BaCu2GeS4 (P3121, no. 152), -0.8% biaxial strain in the (0001) plane | DFT (PBEsol) | atomic volume 21 Å3/atom; vs expt.: unstrained BaCu2GeS4 (P31): volume 21.65 Å³/atom (diffraction)
L12-ordered CrPt3, -0.75% biaxial strain in the (001) plane | r2SCAN+SOC | electronic DOS in a window of about ±0.2 eV centered on the Fermi energy 1.192 states/eV per atom | maximum atom-resolved spin moment 3.189 μ_B | maximum magnitude of the site-projected orbital moment 0.149 μ_B; vs expt.: unstrained CrPt3 (Pm-3m): ordered moment 2.88 μB (for Cr, polarized neutron diffraction)